formula & space group & method & result & expt. \\
\hline
CoTe & P6$_3$/mmc & PBE & volumetric mass density 8.720 g/cm3; mean NN distance 2.629 Å; lattice parameter a 3.932 Å; c 5.307 Å; avg. NN distance at the Co site (8 neighbors) 2.635 Å & density 8.77 g/cm³ (B8), a = 3.886, c = 5.36 Å (NiAs type) \\
Pb$_2$ZrHfO$_6$ & P4mm & PBEsol & volumetric mass density 9.113 g/cm3; mean NN distance 2.130 Å; lattice parameter a 5.811 Å; c 4.210 Å; minimum pair distance r$_{min}$ around Pb sites 2.561 Å & - \\
Cu$_6$MnO$_8$ & R-3m & PBE & volumetric mass density 6.092 g/cm3; mean NN distance 1.948 Å; lattice parameter a 6.133 Å; c 14.16 Å; avg. NN distance at the Cu site (6 neighbors) 2.145 Å & - \\
Ge$_2$Sn$_2$S$_2$TeSe & Pmm2 & PBE & volumetric mass density 5.227 g/cm3; mean NN distance 2.728 Å; lattice parameter a 4.076 Å; lattice parameter b 5.956 Å; c 17.10 Å; avg. NN distance at the Ge site (6 neighbors) 2.970 Å & - \\
Hf2SiGeO8 & I-4 & PBEsol & volumetric mass density 8.184 g/cm3; mean NN distance 1.786 Å; lattice parameter a 4.779 Å; c 10.41 Å; avg. NN distance at the Hf site (8 neighbors) 2.178 Å & - \\
Cs2RbAgF6 & Fm-3m & r2SCAN & volumetric mass density 4.599 g/cm3; mean NN distance 2.386 Å; lattice parameter a 9.389 Å; avg. NN distance at the Rb site (6 neighbors) 2.610 Å & - \\
Zr3S2Se2Te2 & C2/m & rev-vdW-DF2 & volumetric mass density 5.184 g/cm3; mean NN distance 2.666 Å; lattice parameter a 14.34 Å; lattice parameter b 3.785 Å; c 9.336 Å; conventional unit cell angle β 108.2 degrees & - \\
calcite-type AlBO$_3$ & - & r2SCAN & volumetric mass density 3.606 g/cm3; mean NN distance 1.488 Å; lattice parameter a 4.465 Å; c 13.73 Å; avg. NN distance at the Al site (6 neighbors) 1.923 Å & a = 4.464, c = 13.745 Å (diffraction) \\
SiGe & R-3m & LDA & volumetric mass density 3.991 g/cm3; mean NN distance 2.378 Å; lattice parameter a 3.897 Å; c 19.11 Å; avg. NN distance at the Si site (4 neighbors) 2.374 Å & - \\
SnSiO$_4$ & I4$_1$/a & PBEsol & volumetric mass density 5.966 g/cm3; mean NN distance 1.736 Å; lattice parameter a 4.684 Å; c 10.70 Å; avg. NN distance at the Si site (4 neighbors) 1.664 Å & - \\
Na$_2$Nb$_3$S$_6$Te & P-62m & PBEsol & volumetric mass density 4.401 g/cm3; mean NN distance 2.521 Å; lattice parameter a 5.748 Å; c 8.502 Å; avg. NN distance at the Na site (2 neighbors) 2.704 Å & - \\
Mg$_2$Cd$_2$HgTe$_5$ & P3m1 & PBE & volumetric mass density 5.171 g/cm3; mean NN distance 2.845 Å; lattice parameter a 4.660 Å; c 37.97 Å; avg. NN distance at the Te site (4 neighbors) 2.852 Å & - \\
ScTaAl$_2$As$_2$ & F222 & PBEsol & volumetric mass density 7.133 g/cm3; mean NN distance 2.682 Å; lattice parameter a 5.044 Å; lattice parameter b 8.752 Å; c 9.064 Å; avg. NN distance at the Al site (10 neighbors) 2.823 Å & - \\
Mn$_3$PdNi$_4$ & Cmmm & PBE & volumetric mass density 8.400 g/cm3; mean NN distance 2.550 Å; lattice parameter a 5.450 Å; lattice parameter b 10.84 Å; c 3.388 Å; avg. NN distance at the Pd site (12 neighbors) 2.632 Å & - \\
Sc$_2$AlPAs$_2$ & P-6m2 & PBEsol & volumetric mass density 3.138 g/cm3; mean NN distance 2.516 Å; lattice parameter a 4.396 Å; c 9.415 Å; avg. NN distance at the Al site (3 neighbors) 2.538 Å & - \\
KCuIn & F-43m & PBE & volumetric mass density 3.982 g/cm3; mean NN distance 3.088 Å; lattice parameter a 7.132 Å; avg. NN distance at the Cu site (8 neighbors) 3.088 Å & - \\